Computed values

At the r2SCAN meta-GGA level, EuGa4 (I4/mmm, no. 139) shows a V/N of 20.2 Å^3/atom. Experimentally, it has a volume of 20.94 Å³/atom (diffraction).
According to r2SCAN meta-GGA, LaNiCd (Cmcm) has a V/N of 22.5 Å^3/atom.
According to r2SCAN meta-GGA, V2Cr2C3 (Cmcm, no. 63) has a V/N of 9.4 Å^3/atom.
At the r2SCAN meta-GGA level, YAl2Ge2 (P-3m1, no. 164) shows a V/N of 20.7 Å^3/atom. When it is measured, the volume is 20.52 Å³/atom (diffraction).